r²SCAN run on trigonal Al2TaHf3C2 (P3m1, No. 156) finished: volume per atom = 16 Å^3/atom
r²SCAN run on rhombohedral ordered Cd0.75Hg0.25Te (R3m, No. 160), at p = 1 GPa finished: volume per atom = 34 Å^3/atom
HSE run on cubic AlZnY2 (Fm-3m, No. 225) finished: volume per atom = 23 Å^3/atom
r²SCAN run on tetragonal Cu2RhMg (P4/mmm, No. 123) finished: volume per atom = 13 Å^3/atom
GGA-PBEsol run on cubic ZnAg2Hf (Fm-3m, No. 225) finished: volume per atom = 17 Å^3/atom
r²SCAN run on Y2CrN (C2/m) finished: volume per atom = 20 Å^3/atom
GGA-PBEsol run on rhombohedral ordered Sc0.25Al0.75N (R3m, No. 160), (0001) biaxial strain, ε = -0.75% finished: volume per atom = 11 Å^3/atom
PET-MAD-S 1.6+D3(BJ) (machine-learned potential) run on LaScTa2O8 (C2), -3% biaxial strain in the (100) plane finished: volume per atom = 12 Å^3/atom
LAK run on cubic Si4C3Ge (P-43m, No. 215), at p = 3 GPa finished: volume per atom = 13 Å^3/atom
optB88-vdW run on cubic Mo4HfSc (F-43m, No. 216), at p = 10 GPa finished: volume per atom = 17 Å^3/atom
DFT-LDA run on cubic W2TiTa (Fm-3m, No. 225) finished: volume per atom = 16 Å^3/atom
r²SCAN run on Cd2Hg2ZnS5 (I-4m2), -1% biaxial strain in the (001) plane finished: volume per atom = 24 Å^3/atom
PET-MAD-S 1.6 (machine-learned potential) run on monoclinic Bi3Y3La3Te2Se (Cm, No. 8) finished: volume per atom = 32 Å^3/atom
rigid-ion Morse (force field) run on orthorhombic perovskite MgGeO3 finished: volume per atom = 9 Å^3/atom; vs experiment: MgGeO3 (C2/c): volume = 10.88 Å³/atom (293 K, diffraction)
GGA-PBEsol run on trigonal Hg3SSe2 (P3m1, No. 156) finished: volume per atom = 28 Å^3/atom
MACE-MPA-0 (machine-learned potential) run on tetragonal Zn2Cu4HfMg (P4/mmm, No. 123) finished: volume per atom = 14 Å^3/atom
rVV10 run on trigonal SnHfS2Te2 (P3m1, No. 156), uniaxially strained by +1% along [11-20] finished: volume per atom = 28 Å^3/atom
GGA-PBEsol run on monoclinic Ga3BNP3 (Cm, No. 8) finished: volume per atom = 16 Å^3/atom
HSE run on orthorhombic Au4PtBa (Cmmm, No. 65) finished: volume per atom = 22 Å^3/atom
GGA-PBEsol run on CsZnAlF6 (P312) finished: volume per atom = 17 Å^3/atom
r²SCAN run on orthorhombic MoW2TaSi8 (Cmmm, No. 65) finished: volume per atom = 14 Å^3/atom
GGA-PBEsol run on tetragonal BaSe2 (I4/mcm, No. 140) finished: volume per atom = 30 Å^3/atom; vs experiment: BaSe2 (C2/c): volume = 33.10 Å³/atom (diffraction)
GGA-PBEsol run on rhombohedral Ta2Ba3O8 (R-3m, No. 166) finished: volume per atom = 17 Å^3/atom
vdW-DF3-opt1 run on monoclinic AlIn2As3 (Cm, No. 8) finished: volume per atom = 22 Å^3/atom